Calculated properties

crystal & symmetry & system & theory & volume [Å^3/atom] & observed \\
\hline
β-Sn & - & -1% strain applied along the [001] axis & SCAN & 27 & unstrained Sn (I41/amd): volume 27.05 Å³/atom (diffraction) \\
ZrTi2Ni3Si3 & P3m1 & - & SCAN+rVV10 & 15 & - \\
Ta2NbN3 & P-62c & - & PBEsol & 11 & - \\
BaMgBO3F & P-6 & - & r2SCAN & 13 & - \\
tetragonal Ta2Co & I4/mcm & - & r2SCAN & 15 & volume 15.49 Å³/atom (diffraction) \\
hexagonal WN2 & P-6m2 & biaxial ε∥ = -1.2%, (10-10) plane & WC & 9 & unstrained WN2 (R-3m): volume 13.18 Å³/atom (diffraction) \\
cubic IrCu2Al & F-43m & - & HSE12s & 13 & - \\
Be2Sn2P3As & C2 & +1.2% biaxial strain in the (001) plane & SevenNet-0+D3(BJ) (machine-learned potential) & 20 & - \\
tetragonal NbAu & P4/mmm & - & HISS & 17 & - \\
cubic Ag3Ga & Pm-3m & - & PBEsol & 16 & - \\
trigonal TiSi2C3 & P3m1 & external pressure of 5 GPa & r2SCAN & 11 & - \\
monoclinic Mg3Nb2O8 & C2/m & - & HSE06 & 12 & - \\
MoSi2-type Au2Al & - & +1.6% strain applied along the [110] axis & PBEsol & 16 & - \\
rhombohedral PbB2ZrO6 & R-3 & - & PBEsol & 12 & - \\
rhombohedral PbSn & R-3m & -3% strain applied along the [1-100] axis & PET-OMat-S (machine-learned potential) & 40 & - \\
rhombohedral Pb2CdSnTe4 & R3m & - & SevenNet-l3i5 (machine-learned potential) & 33 & - \\
tetragonal Ti6Fe4ZnIn & I4/mmm & - & HSE06 & 14 & - \\
Ga3PSb2 & I-4m2 & at 0.5 GPa & PBEsol & 25 & - \\
orthorhombic WInO4 & Cmmm & - & r2SCAN & 12 & - \\
monoclinic InAlSe3 & Cc & - & r2SCAN & 28 & - \\
monoclinic In2Ga2S2TeSe & Pm & - & LDA & 23 & - \\
tetragonal Ca6MgCd3In2 & I4mm & - & HSE06 & 29 & - \\
tetragonal Rb3AuBr2 & I4/mmm & - & MS1 & 44 & - \\
rhombohedral CdPtH6 & R-3 & - & PBEsol & 9 & - \\